Ta2NbWAl12 (space group Pmmm), at 20 GPa
functional: DFT-PBEsol
average volume per atom: 13.8 A^3/atom

CoFePt2Ni4 (space group Pmmm), -0.8% biaxial strain in the (001) plane
functional: EAM (force field)
strain-induced change in total energy: 0.722 meV atom⁻¹
mean biaxial stress (tension positive): -1.272 GPa

Hf₂ZrTiO₈ (space group Amm2)
functional: DFT-PBEsol
average volume per atom: 10.6 A^3/atom

PbCdSnTe₄ (space group R3m)
functional: DFT-PBEsol
lattice parameter a: 4.365 Å
unit-cell parameter c: 38.52 Å
density ρ: 7.436 g/cc
mean nearest-neighbour distance: 3.026 Å

KLiTa₂O₆ (space group Amm2)
functional: DFT-PBE
E_f: -2.65 eV atom⁻¹

CaMg₂N₂ (space group P3̄m1)
functional: DFT-r2SCAN
calculated minimum direct band gap: 2.761 eV
lab value: band gap 3.25 eV (powder, optical reflectance)

MgCd₂Zn₃O₆ (space group C222)
functional: DFT-PBE
remark: without LO-TO splitting
highest optical phonon frequency at Γ: 520 1/cm

Hf2ZrGeO8 (space group Pmm2), on the lattice of Hf2ZrNbO8
functional: DFT-r2SCAN
calculated minimum direct band gap: 1.303 eV

SnAl₃ (space group Cmmm)
functional: DFT-r2SCAN
remark: doubtful
mean Fermi velocity ⟨v_F⟩: 11.84 10⁵ m/s

Ge₂Si₅C₅ (space group P3m1)
functional: rev-vdW-DF2
lattice parameter a: 2.972 Å
unit-cell parameter c: 21.33 Å
density ρ: 3.518 g/cc
mean nearest-neighbour distance: 2.042 Å

Fe₂Co₃Ag₃ (space group P4mm), ε_[001] = +1.5%, uniaxial
functional: DFT-PBE
near-Fermi-level density of states (DOS, window half-width ≈ 0.2 eV): 0.776 states/eV per atom
largest local spin magnetic moment μ_spin: 2.865 μB

SnAlS2F (space group P4/mmm)
functional: PET-MAD-S 1.6 (machine-learned potential)
remark: without LO-TO splitting
highest optical phonon frequency at Γ: 510 1/cm

TiVMnCo (space group P4mm)
functional: DFT-PBEsol
average volume per atom: 12.0 A^3/atom

La8N4S3Se3 (space group Pm), -2.25% biaxial strain in the (001) plane, other dimensions held
functional: DFT-PBEsol
average electron effective mass: 0.82 m_0

Sc₃TlB (space group Pm3̄m), external pressure of 6 GPa
functional: r2SCAN+rVV10
near-Fermi-level density of states (DOS, window half-width ≈ 0.2 eV): 0.817 states/eV per atom

ordered In₀.₇₅Ga₀.₂₅P (space group P4̄3m), ε_[110] = -3%, uniaxial
functional: DFT-PBE
average volume per atom: 24.6 A^3/atom